r2SCAN meta-GGA run on TiNF (titanium nitride fluoride) (P4/nmm, no. 129) finished: average volume per atom = 11.7 Å³ per atom
HSE06 hybrid DFT run on CsSnI3 (cesium tin iodide) (R-3, no. 148) finished: average volume per atom = 56.0 Å³ per atom; vs observed: CsSnI3 (Pnma): volume 43.59 Å³/atom (300 K, diffraction)
r2SCAN meta-GGA run on MnFeAl4 (F222, no. 22) finished: average volume per atom = 13.7 Å³ per atom
r2SCAN+rVV10 run on Ba2CdBeTe4 (I-42m, no. 121) finished: average volume per atom = 31.4 Å³ per atom
r2SCAN meta-GGA run on AcAu2 (P6/mmm, no. 191) finished: average volume per atom = 26.4 Å³ per atom
r2SCAN+rVV10 run on Ca3Tl (Fm-3m, no. 225) finished: average volume per atom = 32.0 Å³ per atom
r2SCAN+rVV10 run on Li2V5F12 (C2/m) finished: average volume per atom = 11.6 Å³ per atom
r2SCAN meta-GGA run on Na5TlS4 (I-42d, no. 122) finished: average volume per atom = 26.8 Å³ per atom
DFT (PBE) run on RbCd4As3 (R-3m, no. 166) finished: average volume per atom = 28.2 Å³ per atom; vs observed: volume 26.70 Å³/atom (200 K, diffraction)
r2SCAN+U run on SmCrTeO6 (P-31c, no. 163) finished: average volume per atom = 12.7 Å³ per atom
r2SCAN+U run on Cs2CeGaI6 (Fm-3m) finished: average volume per atom = 49.9 Å³ per atom
r2SCAN meta-GGA run on BeThF6 (Fm-3m, no. 225) finished: average volume per atom = 15.8 Å³ per atom